| Crystal | Space group | Case | Method | Remark | Result | experiment |
|---|---|---|---|---|---|---|
| monoclinic Mg₂GeSiN₄ | #4 | -1% biaxial strain in the (010) plane | PW91 | - | calculated band gap 3.66 eV | - |
| rhombohedral InBAsSb | #160 | - | r²SCAN+D3(BJ) | - | volume per atom 21.3 Å3/atom | - |
| trigonal PbSi₂C₂Sn | #156 | - | PET-OMat-S (machine-learned potential) | without LO-TO splitting | highest optical phonon frequency at Γ 834 cm-1 | - |
| fluorite titanium dioxide | - | - | r2SCAN | - | energy relative to anatase 276.4 meV atom⁻¹ | - |
| trigonal Ga₅Al₃Se₆S₂ | #156 | - | SevenNet-0+D3(BJ) (machine-learned potential) | - | lowest optical phonon frequency at Γ (imaginary shown as negative) 10.93 cm-1 | - |
| calcite-type scandium borate | - | +1.2% biaxial strain in the (0001) plane | LDA | - | volume per atom 9.8 Å3/atom | unstrained ScBO3 (R-3c): volume 9.93 Å³/atom (diffraction) |
| Na2CoGaO4 | P-3m1 | at 5 GPa | PBE | - | relative change in volume ΔV/V_0 -3.590 % | - |
| Hg3Sb2 | Pn-3m | - | PBEsol | - | mean density of states in a window of roughly ±0.2 eV centred on E_F 0.368 states/eV per atom | - |
| orthorhombic MgSn₂O₃ | #36 | - | HSE06@PBE | - | calculated band gap 2.75 eV | - |
| monoclinic MgBi₂SnO₆ | #8 | on the lattice of MnBi2SnO6 | HSE06 | - | calculated direct gap E_g,dir 4.163 eV | - |
| orthorhombic thallium gallium diselenide | #23 | +2% uniaxial strain along [010] | PBE | - | calculated band gap 0.39 eV | unstrained TlGaSe2 (monoclinic, C2/c): band gap 1.95 eV (indirect) |
| monoclinic Hg₂CoNb₂O₈ | #15 | - | PBE+U | - | E_form -1.96 eV per atom | - |
| monoclinic HZO | #7 | -2.4% biaxial strain in the (001) plane | vdW-DF | - | volume per atom 11.4 Å3/atom | - |
| Ru4Cu3Al3 | C2/m | +3% biaxial strain in the (001) plane | r2SCAN | - | mean density of states in a window of roughly ±0.2 eV centred on E_F 0.795 states/eV per atom; elastic strain energy 13.45 meV atom⁻¹; mean in-plane stress (negative in compression) 5.401 GPa | - |
| cubic ZrTaF₆ | #225 | on the lattice of ZrVF6 | PBE | doubtful | mean nearest-neighbour distance 2.031 Å | - |
| orthorhombic GaAl₂B₂As₅ | #44 | -3% uniaxial strain along [100] | LDA | - | volume per atom 18.0 Å3/atom | - |
| rhombohedral NaLiNb₂S₆ | #146 | - | PBE | doubtful: the cell is unstable against strain in DFT | stiffness matrix element C11 76.15 GPa; stiffness matrix element C12 37.70 GPa; stiffness matrix element C13 28.62 GPa; stiffness matrix element C33 64.28 GPa; stiffness matrix element C44 -0.35 GPa | - |
| orthorhombic SbBN₂ | #38 | - | rVV10 | - | calculated density 4.787 g/cm³; mean nearest-neighbour distance 1.671 Å; lattice parameter along the a axis 6.223 Å; b 2.820 Å; cell length c 19.04 Å; mean bond length between the Sb site and its 3 nearest neighbours 2.184 Å | - |
| hexagonal tungsten phosphide | #187 | - | LDA | - | mean density of states in a window of roughly ±0.2 eV centred on E_F 0.370 states/eV per atom; Fermi-surface average of v_F 6.989 10⁵ m/s | - |
| cubic PdNiSi | #216 | - | LDA | - | Fermi-surface average of v_F 7.200 10⁵ m/s; stiffness matrix element C11 207.4 GPa; stiffness matrix element C12 177.3 GPa; stiffness matrix element C44 -7.60 GPa | - |
| hexagonal Ta₅P₆ | #193 | - | PBE | - | calculated density 9.740 g/cm³; mean nearest-neighbour distance 2.508 Å; lattice parameter along the a axis 6.043 Å; cell length c 11.76 Å; mean bond length between the P site and its 5 nearest neighbours 2.525 Å | - |
| monoclinic Cd₃HgTe₄ | #8 | -0.5% biaxial strain in the (010) plane | Stillinger-Weber (force field) | - | volume per atom 33.7 Å3/atom | - |
| tetragonal lithium hydroxide | #129 | -2% biaxial strain in the (001) plane | LDA | - | volume per atom 7.8 Å3/atom | unstrained LiOH (P4/nmm): volume 9.08 Å³/atom (diffraction) |
| orthorhombic Zr₃HfO₈ | #38 | -3% uniaxial strain along [100] | HSE06@PBE | - | calculated band gap 6.10 eV | - |
| VC | Fm-3m | on the lattice of TaC | SCAN | - | calculated band gap 0.00 eV | unstrained VC (NaCl type, Fm-3m): band gap 0 eV (a metal, no gap) |
| tetragonal Pb₂SSe | #123 | +2% uniaxial strain along [001] | WC | - | lowest optical phonon frequency at Γ (imaginary shown as negative) -36.83 cm-1 | - |
| orthorhombic Mg₃ZnO₄ | #65 | - | revPBE | - | calculated band gap 3.32 eV | - |
| α-quartz SiO2 | P3221 | - | PW91 | - | structural energy difference relative to the P41212 form 8.97 meV atom⁻¹ | - |
| cubic sodium tungstate | - | +2.4% biaxial strain in the (001) plane, other dimensions held | PBE | - | electron effective mass m* 0.56 m0 | - |
| monoclinic W₃S₅Se | #8 | +3% biaxial strain in the (001) plane | PBE+D3(BJ) | without LO-TO splitting | highest optical phonon frequency at Γ 411 cm-1 | - |
| monoclinic TaZr₃Si₃Ge | #6 | - | PBEsol | - | calculated band gap 0.00 eV | - |
| monoclinic NiCu₃Al₃ | #8 | - | PBEsol | - | lattice parameter along the a axis 8.743 Å; b 3.099 Å; cell length c 6.407 Å; calculated density 6.333 g/cm³; mean nearest-neighbour distance 2.480 Å; lattice angle β of the conventional cell 94.05 degrees | - |